Task: estimate the LDA (VWN) result for MnFePtCo9 intermetallic [P3m1, no. 156] (+2% (0001) biaxial strain).
Answer: net magnetic moment 1.68 μB/atom

Experimentally, Cd0.5Zn0.5S0.5Se0.5 (wurtzite, P63mc) has a band gap of 2.43 eV (film, 300 K, optical transmission).
Q: What does HSE give for CdZnSSe [P-6m2] (on the lattice of PbZnSSe)?
A: The calculated smallest direct gap is 0.543 eV.